First-principles data

Task: estimate the r2SCAN+SOC result for neutral antisite W on the Mo sublattice (W_{Mo}) in MoW2Ge2Si4 (I4mm) (36-atom cell, μ_i = μ_i(pure element)) (remark: doubtful: it includes the strain energy of another functional's geometry).
Answer: ΔE_f 0.63 eV

Q: What does GW (G0W0 from r2SCAN) give for Hf substituting for Ca in CaF2 (Fm-3m) (1 in 8)?
A: The calculated widest gap in the density of states around E_F is 7.976 eV and the calculated energy gap between occupied and unoccupied states is 1.847 eV.
In experiments on undoped CaF2 (Fm-3m), the band gap is 12.0 eV.

Q: What does OFR2 give for the (0001) surface plane of Al4Pt2Co (R-3m) (20.3 Å thick) (remark: doubtful: it includes the strain energy of another functional's geometry)?
A: The surface energy γ is 1.50 J m-2.

Task: estimate the LDA result for neutral antisite Rh on the La sublattice (Rh_{La}) in Rh2LaCa (P4/mmm) (32-atom simulation cell).
Answer: electronic DOS in a window of about ±0.4 eV centered on the Fermi energy 0.615 states/eV per atom